Simulation summary

## NbPd2P2 (niobium palladium phosphide) [P-3m1]
LDA results
D(E) averaged from about 0.2 eV below to about 0.2 eV above EF: 0.565 states/eV per atom

## Cd3Hg2S5 [R3m], -1% uniaxial strain along [0001]
HSE06 results
min. optical phonon freq. at Γ (imag. as negative): 23.75 1/cm

## CoAl2 intermetallic [P4/mmm]
r2SCAN results
D(E) averaged from about 0.4 eV below to about 0.4 eV above EF: 0.393 states/eV per atom
highest Gamma-point phonon wavenumber of the calculated cell: 417.5 1/cm

## ordered Hf0.5Zr0.5O2 [I-4m2], -0.75% biaxial strain in the (001) plane
vdW-DF-C09 results
ΔE vs. the undeformed cell: 1.435 meV atom⁻¹
mean in-plane stress (negative in compression): -2.146 GPa

## BaAuSn [P-6m2]
r2SCAN results
lattice parameter along the a axis: 4.827 Å
lattice constant c: 4.670 Å
density: 7.984 g cm⁻³
mean nearest-neighbor separation: 3.070 Å

## In2GaAsP2 [Cm]
SCAN results
D(E) averaged from about 0.2 eV below to about 0.2 eV above EF: 0.212 states/eV per atom

## Mo3TiC2Ge2 [P3m1]
rev-vdW-DF2 results
remark: doubtful: it includes the strain energy of another functional's geometry
formation enthalpy: -0.3 eV atom⁻¹

## NaSbTe2 [P4mm]
B3LYP results
remark: doubtful
computed electronic band gap: 0.7 eV
observed: NaSbTe2 (alloy, Fm-3m): band gap 0.47 eV

## Au2CdSnSeTe3 [Cm]
PBEsol results
bulk modulus: 49 GPa

## GaTe (gallium telluride) [R3m]
r2SCAN+D3(BJ) results
formation enthalpy: -0.4 eV atom⁻¹
observed: GaTe (C2/m): formation enthalpy -78 kJ/mol (298 K, calorimetry)

## FePd2Cu intermetallic [P4/mmm], -0.75% uniaxial strain along [001]
PBEsol results
remark: without LO-TO splitting
highest phonon wavenumber at q = 0 (without LO–TO splitting): 258 1/cm

## B2PAs [P-4m2], -3.6% uniaxial strain along [100]
PBEsol results
ΔE vs. the undeformed cell: 18.79 meV atom⁻¹
stress along the uniaxial loading direction (positive for tension): -13.74 GPa

## CdZn3SeTe3 [Amm2]
r2SCAN results
remark: without LO-TO splitting
highest phonon wavenumber at q = 0 (without LO–TO splitting): 192 1/cm

## MgZnO2 [R3m], at 10 GPa
r2SCAN results
mean phonon thermal conductivity κph at a temperature of 300 K: 48.42 W/m-K
lattice thermal conductivity perpendicular to the c axis at 300 K: 54.31 W/m-K
κL,c(300 K): 36.65 W/m-K

## KIrSe2 (potassium iridium selenide) [R-3m]
PBEsol results
remark: doubtful
ε∞ (isotropic average): 10.81
static refractive index n(0) averaged over directions: 3.287

## SrCaAu2Zn intermetallic [Imm2], -1% uniaxial strain along [001]
PBEsol results
D(E) averaged from about 0.2 eV below to about 0.2 eV above EF: 0.446 states/eV per atom
ΔE vs. the undeformed cell: 0.490 meV atom⁻¹
stress along the uniaxial loading direction (positive for tension): -0.649 GPa

## ZrAu [Pmma]
HSE06 results
D(E) averaged from about 0.2 eV below to about 0.2 eV above EF: 0.657 states/eV per atom
average Fermi velocity: 4.738 10⁵ m/s

## V8Au intermetallic [I4/mmm], +2% biaxial strain in the (001) plane
r2SCAN results
lattice parameter along the a axis: 9.101 Å
lattice constant c: 3.025 Å
density: 8.011 g cm⁻³
mean nearest-neighbor separation: 2.545 Å
distance from vanadium to the closest atom in its first coordination shell: 2.452 Å
maximum first-shell V–neighbour separation r_max: 3.186 Å

## Ta3Nb4 intermetallic [I4/mmm], -1.6% biaxial strain in the (001) plane
r2SCAN results
remark: without LO-TO splitting
highest phonon wavenumber at q = 0 (without LO–TO splitting): 205 1/cm

## VZn2 intermetallic [P6/mmm], on the lattice of VCu2
PBEsol results
magnetic moment: 0.4 μB/atom

## TiAgCo4 intermetallic [F-43m]
PBEsol results
remark: doubtful
min. optical phonon freq. at Γ (imag. as negative): 139.0 1/cm

## Sb4O2S2TeSe [Cm]
SevenNet-0+D3(BJ) (machine-learned potential) results
highest Gamma-point phonon wavenumber of the calculated cell: 552.6 1/cm
energy of mixing ΔE_mix (reference states: Sb2OSSe and Sb2OSTe, both in space group C2/m): 1.819 meV atom⁻¹

## YScSe2O6F2 [Pm]
SevenNet-0 (machine-learned potential) results
remark: doubtful: the cell is unstable against strain in DFT
bulk modulus: 63 GPa

## PdAg [P-6m2]
revTPSS results
(ρλ)_ab: 7.676 10⁻¹⁶ Ω m²
ρλ figure of merit for c-axis transport: 12.99 10⁻¹⁶ Ω m²

## ZrAg5O3 [P31m]
PBEsol results
bulk modulus: 95 GPa

## In3AlP3As [Amm2], -1.2% biaxial strain in the (010) plane
r2SCAN results
maximum first-shell Al–neighbour separation r_max: 2.470 Å
εzz (z normal to the (010) plane): 0.841 %

## CsGaTe2 (cesium gallium telluride) [P4_2/m]
r2SCAN results
remark: without LO-TO splitting
highest phonon wavenumber at q = 0 (without LO–TO splitting): 237 1/cm

## Na2GaI3 [Immm]
PBEsol results
bulk modulus: 18 GPa

## TiAuZn2 [P4/mmm]
WC results
D(E) averaged from about 0.2 eV below to about 0.2 eV above EF: 0.931 states/eV per atom
average Fermi velocity: 3.642 10⁵ m/s

## Ba2Ca2Au4As3P [Cm], at 3 GPa
r2SCAN results
remark: without LO-TO splitting
highest phonon wavenumber at q = 0 (without LO–TO splitting): 280 1/cm

## cubic WC
HSE06 results
remark: without LO-TO splitting
highest phonon wavenumber at q = 0 (without LO–TO splitting): 407 1/cm

## SrHfV2O8 (strontium hafnium vanadium oxide) [P-3m1]
PBEsol results
min. optical phonon freq. at Γ (imag. as negative): -56.46 1/cm
ε∞ (isotropic average): 3.992
static refractive index n(0) averaged over directions: 1.998
double refraction (ne − no): -0.102